Calculated properties

| Formula | Space group | Case | Functional | Remark | Result | measured |
|---|---|---|---|---|---|---|
| AgBaBiSr | #216 | - | GAM | without LO-TO splitting | top zone-centre optical mode 95 cm⁻¹ | - |
| Mo4Nb2W3 | #164 | (0001) plane strained biaxially by +1% | PET-MAD-S 1.6 (machine-learned potential) | without LO-TO splitting | top zone-centre optical mode 218 cm⁻¹ | - |
| B7N2P4As | R3m | - | PBEsol | - | hole effective mass mh* harmonically averaged over directions 0.335 m_0; G_VRH 129.8 GPa; Young's modulus (Voigt–Reuss–Hill average) 316.0 GPa; elastic modulus C11 330.9 GPa; elastic modulus C12 139.3 GPa | - |
| AuMg4 | I4/mmm | - | r2SCAN | - | mean atomic volume 20.5 Å³ per atom | - |
| Al4ScTa2 | #139 | - | HSE06 | without LO-TO splitting | top zone-centre optical mode 422 cm⁻¹ | - |
| Al2GaInN4 | #38 | - | HSE06 | - | calculated Eg (direct) 2.900 eV | - |
| NiAs-type niobium(II) sulfide | - | ε_[1-100] = -2%, uniaxial | r2SCAN+SOC | - | mean atomic volume 15.5 Å³ per atom | unstrained NbS (P63/mmc): volume 15.42 Å³/atom (diffraction) |
| AuO2Sc | #166 | - | OFR2 | - | electron effective mass m* 0.61 m_0 | - |
| Cs3PS3 | #160 | - | MS0 | - | enthalpy of formation -1.07 eV atom⁻¹ | - |
| Cl3Li6N | #164 | - | HSE06 | - | enthalpy of formation -1.33 eV atom⁻¹ | - |
| AsSc4Se3 | #65 | ε_biax = +3% in the (001) plane, all other strains zero | PBEsol | - | lowest optical-branch frequency at the BZ center (negative for an imaginary mode) 81.30 cm⁻¹ | - |
| AgNi4Zr | #216 | - | r2SCAN | - | electronic density of states near the Fermi level (within about 0.2 eV) 0.601 states/eV per atom | - |
| Cu2LaO4Y | #187 | 2/2 SL | rMGGAC | - | calculated bandgap energy 2.65 eV | - |
| BrF2Na3 | #164 | - | r2SCAN | - | enthalpy of formation -2.48 eV atom⁻¹ | - |
| RbIO3 | Pmn21 | - | PBEsol+D3(BJ) | - | calculated Eg (direct) 1.122 eV | RbIO3 (R3m): band gap 4.0 eV (powder) |
| tetragonal yttrium disilicide | - | ε_biax = +3% in the (110) plane, all other strains zero | r2SCAN | - | mean nearest-neighbour (NN) spacing 2.621 Å; d_min(Y–first shell) 3.068 Å; longest Y–X distance (X = first-shell neighbor) 3.229 Å | - |
| AlF6Y | #225 | - | PBEsol | doubtful | hole effective mass mh* harmonically averaged over directions 3.779 m_0 | - |
| CoTi3 | #71 | - | AM05 | - | mean atomic volume 14.3 Å³ per atom | - |
| As3SbSn2Zn2 | #5 | (001) plane strained biaxially by -0.8% | HSE06 | - | calculated bandgap energy 0.51 eV | - |
| CNTi2 | #58 | - | r2SCAN | - | calculated bandgap energy 0.00 eV | - |
| Li2PbSe4Th | #10 | - | r2SCAN | - | enthalpy of formation -1.44 eV atom⁻¹ | - |
| CuRuZr4 | #65 | (100) plane strained biaxially by +0.5% | PET-OMAD-S (machine-learned potential) | without LO-TO splitting | top zone-centre optical mode 218 cm⁻¹ | - |
| AlIr2Zn | #123 | - | r2SCAN | - | lowest optical-branch frequency at the BZ center (negative for an imaginary mode) 112.0 cm⁻¹ | - |
| Rb4SeTe | #123 | - | DD-r2SCANH | - | calculated Eg (direct) 3.637 eV | - |
| TiNbRu4Al2 | P4/mmm | - | PET-OMAD-S (machine-learned potential) | - | elastic modulus C44 105.0 GPa; Poisson's ratio νH in the Hill approximation 0.278; polycrystalline longitudinal sound velocity 6.399 km s⁻¹; vt (polycrystal) 3.546 km s⁻¹; ΘD (elastic) 488.1 K | - |
| P2PbZn | #122 | - | r2SCAN | - | mass density 5.825 g/cm³; mean nearest-neighbour (NN) spacing 2.439 Å; length of lattice vector a 5.737 Å; c-axis lattice parameter 11.59 Å; mean Pb-site bond distance (CN = 4) 2.618 Å | - |
| Al2AsIn3N2P2 | #8 | - | PBEsol | - | mean atomic volume 19.1 Å³ per atom | - |
| AlAsIn2P3Sb | #6 | - | HSE06 | - | electronic density of states near the Fermi level (within about 0.4 eV) 0.057 states/eV per atom; ω_max(Γ) of the simulation cell 442.4 cm⁻¹ | - |
| AlBaPdZn | #160 | - | WC | - | electronic density of states near the Fermi level (within about 0.2 eV) 0.728 states/eV per atom; Fermi-surface average of vF 4.852 10⁵ m/s | - |
| SrCaN2H | P-1 | - | r2SCAN | - | enthalpy of formation -0.68 eV atom⁻¹ | - |
| Li2O4RhSc | #10 | - | PBEsol | doubtful | ε(0) 26.7 | - |
| AgCl6IrK2 | #164 | ε_[1-100] = +1%, uniaxial | MACE-MPA-0 (machine-learned potential) | - | total energy per atom referenced to zero strain 0.156 meV/atom; uniaxial stress σ (positive in tension) 0.176 GPa | - |